Computed values

- cubic Lu$_{2}$O$_{3}$: r2SCAN volume per atom 13.9 Å^3/atom [experiment: volume 14.04 Å³/atom (diffraction)]